DFT results

DFT-LDA predicts that Rb2SeCl6 [Fm-3m] (remark: doubtful: it includes the strain energy of another functional's geometry) has a formation energy of -1.34 eV per atom.
PET-OMat-S (machine-learned potential) gives SnMg5Se4Te2 [P3m1] a formation energy of -0.94 eV per atom.
DFT (PBEsol) predicts that rhombohedral KAg2PCl6 [R3, #146] has a formation energy of -0.79 eV per atom.
DFT (PBEsol) predicts that hexagonal ScGa2 [P6/mmm, #191] has a formation energy of -0.61 eV per atom.
Experimentally, BaSi2 (Pnma) has a formation enthalpy of -36.6 kcal/mol (298 K). rSCAN predicts that cubic BaSi2 [P4332, #212] (remark: doubtful: it includes the strain energy of another functional's geometry) has a formation energy of -0.40 eV per atom.
RPA@r2SCAN predicts that trigonal BaB2O3F2 [P31m, #157] has a formation energy of -3.19 eV per atom.
DFT (PBEsol) predicts that monoclinic Hg6S2Se3Te [Pm, #6] has a formation energy of -0.17 eV per atom.
r2SCAN meta-GGA gives Li3AcSb2 [P-3m1] a formation energy of -1.04 eV per atom.
Experiment gives PdF2 (Pa-3) a formation enthalpy of -495 kJ/mol, or -1.71 eV/atom (cubic (fluorite-type)). BEEF-vdW predicts that PdF2 [Pa-3] has a formation energy of -1.17 eV per atom.
DFT (PBEsol) predicts that cubic Cs2PbHgCl6 [Fm-3m, #225] has a formation energy of -1.42 eV per atom.
DFT (PBEsol) gives Hf4TeSe3 [P1] a formation energy of -1.10 eV per atom.
HSE06 hybrid DFT gives MgMnCl6 [P312] (remark: doubtful: it includes the strain energy of another functional's geometry) a formation energy of -1.13 eV per atom.
PET-OMat-S (machine-learned potential) predicts that tetragonal CuGa3 [P42/mnm, #136] has a formation energy of 0.03 eV per atom.
TPSS predicts that Ir3Pd5 [Cmmm] (remark: doubtful: it includes the strain energy of another functional's geometry) has a formation energy of 0.14 eV per atom.
r2SCAN meta-GGA gives LiNi5 [P-62m] a formation energy of 0.05 eV per atom.
r2SCAN meta-GGA gives La4CoAg2 [C2/m] (remark: doubtful: it includes the strain energy of another functional's geometry) a formation energy of -0.11 eV per atom.
PET-OMAD-S (machine-learned potential) predicts that monoclinic In5BP4Sb2 [Pm, #6] has a formation energy of -0.05 eV per atom.
r2SCAN meta-GGA gives orthorhombic FeRhNi6 [Fmmm, #69] (remark: doubtful: it includes the strain energy of another functional's geometry) a formation energy of -0.04 eV per atom.
DFT (PBEsol) gives PdSi2 [Pnnm] a formation energy of -0.32 eV per atom.
r2SCAN meta-GGA gives Ba2AuO2I [R-3m] a formation energy of -2.17 eV per atom.
RPA@PBEsol gives tetragonal FeCuGa2 [P4/mmm, #123] (remark: doubtful: it includes the strain energy of another functional's geometry) a formation energy of -0.07 eV per atom.
DFT (PBEsol) gives rhombohedral ordered Mg0.25Cd0.25Hg0.5Se [R3m, #160] (R3m ordered phase, 10% dissimilar pairs) a formation energy of -0.54 eV per atom.
Experiment gives CrN (Fm-3m) a formation enthalpy of -121 kJ/mol (298 K). DFT-LDA gives CrN [P63/mmc] (remark: doubtful: it includes the strain energy of another functional's geometry) a formation energy of -0.96 eV per atom.
Experimentally, La4Pb3 (I-43d) has a formation enthalpy of -489 kJ/mol (give or take 0.022, at 300 K, by direct isoperibol calorimetry). PET-MAD-S 1.6 (machine-learned potential) predicts that La4Pb3 [R-3] has a formation energy of -0.80 eV per atom.
r2SCAN meta-GGA predicts that Li3NbO4 [I4/mmm] has a formation energy of -2.63 eV per atom.
DFT (PBEsol) predicts that rhombohedral Zr2Nb3Cr [R-3m, #166] has a formation energy of 0.06 eV per atom.
DFT-LDA predicts that tetragonal SrCoHgGa2 [P4/mmm, #123] has a formation energy of -0.38 eV per atom.
PET-OMat-S (machine-learned potential) gives rhombohedral HgTi2C [R-3m, #166] a formation energy of -0.62 eV per atom.
DFT (PBEsol) predicts that orthorhombic CoSiPt4 [Cmmm, #65] has a formation energy of -0.34 eV per atom.
DFT (PBEsol) predicts that orthorhombic TiZr2N [Immm, #71] has a formation energy of -1.05 eV per atom.
RPA@r2SCAN predicts that rhombohedral MgAl2GeO6 [R-3, #148] has a formation energy of -2.84 eV per atom.
DFT (PBEsol) predicts that orthorhombic Ir2Rh4Al3Ge3 [Pmmm, #47] has a formation energy of -0.63 eV per atom.